{"compound": "ordered Mg0.5Cd0.5O", "space_group": "P4/mmm", "method": "DFT-PBE", "mean atomic volume [Å^3/atom]": 11.9}
{"compound": "cooperite (PtS)", "system": "at 2.5 gigapascals", "method": "GW (G₀W₀@PBE)", "calculated smallest valence-to-conduction band gap at the same k-point [eV]": 1.011, "measured": "PtS (P42/mmc) at ambient pressure: optical gap 1.4 eV (at an unstated temperature, by diffuse reflectance)"}
{"compound": "B2 RuSi", "method": "DFT-PBEsol", "λ_ep": 0.152, "electron mean free path at room temperature [nm]": 42.47}
{"compound": "α-LiAlO2", "space_group": "R-3m", "method": "PBE+D4", "mean atomic volume [Å^3/atom]": 8.0, "measured": "LiAlO2 (P41212): volume 10.52 Å³/atom (diffraction)"}
{"compound": "InBP2", "space_group": "R3m", "method": "DFT (LDA)", "mean density of states in a window of roughly ±0.2 eV centred on E_F [states/eV per atom]": 0.102}
{"compound": "W3Re2", "space_group": "R-3m", "method": "SevenNet-l3i5 (machine-learned potential)", "Hill shear modulus [GPa]": 89.40, "Hill Young's modulus E_H [GPa]": 246.5, "second-order elastic constant C11 [GPa]": 527.7, "second-order elastic constant C12 [GPa]": 273.7, "second-order elastic constant C13 [GPa]": 222.6, "second-order elastic constant C33 [GPa]": 558.0}
{"compound": "AlN", "method": "DFT-PBEsol", "Hill shear modulus [GPa]": 119.8, "Hill Young's modulus E_H [GPa]": 300.1, "second-order elastic constant C11 [GPa]": 381.4, "second-order elastic constant C12 [GPa]": 137.6, "second-order elastic constant C13 [GPa]": 107.4, "second-order elastic constant C33 [GPa]": 355.6, "measured": "shear modulus 127 GPa (ceramic), Young's modulus 330 GPa (hexagonal), C11 411 GPa (wurtzite, single crystal, Brillouin scattering), C12 148.5 GPa (single crystal, 300 K), C13 100 GPa (wurtzite, 300 K), C33 388.5 GPa (single crystal, 300 K)"}
{"compound": "wurtzite ZnO", "space_group": "P63mc", "system": "at 12 GPa", "method": "PBE+D3", "mean atomic volume [Å^3/atom]": 11.4, "measured": "ZnO (P63mc) at ambient pressure: volume 11.90 Å³/atom (298 K, diffraction)"}
{"compound": "MgAl2O4 spinel", "method": "DFT-PBEsol", "remark": "without LO-TO splitting", "top zone-centre optical mode [cm-1]": 747, "measured": "highest zone-centre phonon 768 cm⁻¹ (cubic spinel, single crystal, confocal Raman)"}
{"compound": "VRuSi", "space_group": "F-43m", "method": "DFT-r2SCAN", "min. optical phonon freq. at Γ (imag. as negative) [cm-1]": 192.5}
{"compound": "HgZnTe2", "space_group": "P3m1", "method": "Stillinger-Weber (force field)", "mean atomic volume [Å^3/atom]": 30.9}
{"compound": "NbTa2", "space_group": "P-3m1", "method": "DFT-r2SCAN", "bulk modulus [GPa]": 194}
{"compound": "TaGa3", "space_group": "Pm-3m", "method": "DFT-PBEsol", "remark": "doubtful", "Fermi velocity averaged over the Fermi surface [10⁵ m/s]": 5.077}
{"compound": "ordered Mg0.5Zn0.5Se", "space_group": "P3m1", "system": "+2% biaxial strain parallel to (0001), zero out-of-plane strain", "method": "DFT-PBEsol", "reciprocal of the direction-averaged inverse hole effective mass [mₑ]": 0.377, "ΔE vs. the undeformed cell [meV/atom]": 6.918, "average in-plane stress (σ_xx + σ_yy)/2 (tensile > 0) [GPa]": 2.298}
{"compound": "antiperovskite Ca3NSb", "system": "+0.8% [001] uniaxial strain", "method": "PBEsol on HSE06 bands with spin–orbit coupling", "orientation-averaged electron mobility at room temperature [cm² V⁻¹ s⁻¹]": 188.0, "electron mobility parallel to the applied stress at room temperature [cm² V⁻¹ s⁻¹]": 264.2, "mean transverse electron mobility (⊥ to the loading axis, 300 K) [cm² V⁻¹ s⁻¹]": 149.9, "isotropically averaged hole mobility (T = 300 K) [cm² V⁻¹ s⁻¹]": 266.6, "μ_p (∥ stress, 300 K) [cm² V⁻¹ s⁻¹]": 228.9, "mean transverse hole mobility μ_h (⊥ loading axis, T = 300 K) [cm² V⁻¹ s⁻¹]": 285.4}
{"compound": "B2 IrAl", "space_group": "Pm-3m", "method": "AM05", "calculated bandgap energy [eV]": 0.00}
{"compound": "ScInAlN3", "space_group": "P3m1", "method": "DFT-PBEsol", "Hill shear modulus [GPa]": 127.4, "Hill Young's modulus E_H [GPa]": 318.7, "second-order elastic constant C11 [GPa]": 406.7, "second-order elastic constant C12 [GPa]": 133.7, "second-order elastic constant C13 [GPa]": 99.21}
{"compound": "In2GaN3", "space_group": "P-3m1", "system": "+3% biaxial strain parallel to (0001), zero out-of-plane strain", "method": "GFN1-xTB (tight binding)", "min. optical phonon freq. at Γ (imag. as negative) [cm-1]": 59.62}
{"compound": "ordered Ga0.5Al0.5P", "space_group": "P-4m2", "method": "DFT-PBEsol", "transverse sound velocity v_t of the polycrystalline aggregate [km s⁻¹]": 3.893, "Debye temperature (elastic) [K]": 472.2}
{"compound": "TiTaCN", "space_group": "P4/mmm", "method": "DFT-PBEsol", "remark": "without LO-TO splitting", "top zone-centre optical mode [cm-1]": 625}
{"compound": "KTaO3", "space_group": "Pm-3m", "system": "(001) in-plane biaxial strain of +2%", "method": "LAK", "calculated smallest valence-to-conduction band gap at the same k-point [eV]": 3.324, "measured": "unstrained KTaO3 (Pm-3m): smallest direct gap 4.35 eV (single crystal, spectroscopic ellipsometry)"}
{"compound": "InAl2P2As", "space_group": "I-4m2", "method": "DFT-PBEsol", "transverse sound velocity v_t of the polycrystalline aggregate [km s⁻¹]": 3.232, "Debye temperature (elastic) [K]": 378.1}
{"compound": "ScAuO2", "space_group": "P63/mmc", "system": "with the lattice vectors of ScAgO2", "method": "DFT-PBEsol", "calculated smallest valence-to-conduction band gap at the same k-point [eV]": 1.901}
{"compound": "hexagonal TiB2", "system": "(0001) in-plane biaxial strain of -4.5%", "method": "DFT-PBEsol", "c-axis resistivity scaling figure of merit (ρ_0λ) [10⁻¹⁶ Ω m²]": 22.71, "ΔE vs. the undeformed cell [meV/atom]": 81.26, "average in-plane stress (σ_xx + σ_yy)/2 (tensile > 0) [GPa]": -37.34}